| formula | symmetry | experimental value | method | remark | heat of formation [eV/atom] |
|---|---|---|---|---|---|
| ordered AlSb$_{0.2}$As$_{0.8}$ | Immm | - | SevenNet-0 (machine-learned potential) | - | -0.18 |
| Zn2TiSe2S2 | Fmm2 | - | rVV10 | doubtful: it includes the strain energy of another functional's geometry | -0.86 |
| CdPSeS$_2$ | C2/m | - | rVV10 | - | -0.43 |
| TiTaCu$_2$ | Pmmm | - | DFT (r2SCAN) | doubtful: it includes the strain energy of another functional's geometry | 0.06 |
| A15 Mo$_3$Al | - | - | TM | - | -0.24 |
| ScNaSSe | R3m | - | DFT (r2SCAN) | - | -1.83 |
| Ca$_2$Nb$_2$O$_7$ | C2/m | Ca2Nb2O7 (P21): formation enthalpy -3346 kJ/mol (298.15 K) | DFT (PBEsol) | - | -3.02 |
| L12 TiAl3 | Pm-3m | TiAl3 (I4/mmm): formation enthalpy -142.26 kJ/mol (298 K) | hybrid DFT (HSE06) | doubtful: it includes the strain energy of another functional's geometry | -0.41 |
| Ba$_5$N$_2$S$_2$ | C2/m | - | r2SCAN+SOC | - | -1.34 |
| Sr2PtCo3 | R-3m | - | BLYP | doubtful: it includes the strain energy of another functional's geometry | -0.11 |
| Ca$_3$NbVO$_8$ | Cm | - | DFT (LDA) | - | -3.20 |
| BeCuAgGeTe$_4$ | I$\bar{4}$ | - | hybrid DFT (HSE06) | - | -0.21 |
| Fe$_4$Cu$_5$ | I4/mmm | - | DFT (PBEsol) | - | 0.14 |
| LaPd$_4$Zn | F$\bar{4}$3m | - | BLYP | doubtful: it includes the strain energy of another functional's geometry | -0.62 |
| Mg$_2$HgSn | Fm$\bar{3}$m | - | DFT (LDA) | - | -0.24 |
| GaSbOS$_2$ | P4/nmm | - | DFT (LDA) | doubtful: it includes the strain energy of another functional's geometry | -0.68 |
| ScAgIn2 | Fm-3m | - | DFT (r2SCAN) | - | -0.24 |
| ordered Mg$_{0.5}$Cd$_{0.25}$Zn$_{0.25}$S | I$\bar{4}$2m | - | DFT (r2SCAN) | - | -1.28 |
| PdRh$_3$ | P$\bar{6}$m2 | - | RPA@r2SCAN | - | 0.06 |
| PdP2 | C2/c | - | DFT (r2SCAN) | - | -0.50 |
| In3AlGaBAs6 | Cm, #8 | - | r2SCAN+D3(BJ) | - | -0.25 |
| ordered Cd$_{0.5}$Hg$_{0.5}$O | P6$_3$/mmc | - | vdW-DF2 | - | -0.82 |
| Ti$_2$ZnN | Cmcm | - | SevenNet-l3i5 (machine-learned potential) | - | -1.12 |
| Ti5Cu3 | P-4m2 | - | DFT (r2SCAN) | - | -0.03 |
| SrAu | R-3m | - | PET-MAD-S 1.6 (machine-learned potential) | - | -0.64 |
| Hf$_4$N | Pm$\bar{3}$m | - | DFT (r2SCAN) | - | -0.80 |
| SrPb$_2$O$_2$Cl$_2$ | C2/m | - | vdW-DF-cx | - | -1.88 |
| Ag$_3$CuCl$_4$ | I$\bar{4}$2m | - | AM05 | doubtful: it includes the strain energy of another functional's geometry | -0.33 |
| Rh$_4$Co | I4/m | - | r2SCAN+rVV10 | - | 0.03 |
| Y2PtCd | Fm-3m | - | mBEEF | - | -0.84 |
| LaMgNi$_2$Ga$_2$ | P$\bar{3}$m1 | - | DFT (PBEsol) | - | -0.48 |
| Na$_2$CuPS$_4$ | I$\bar{4}$ | - | DFT (LDA) | - | -0.77 |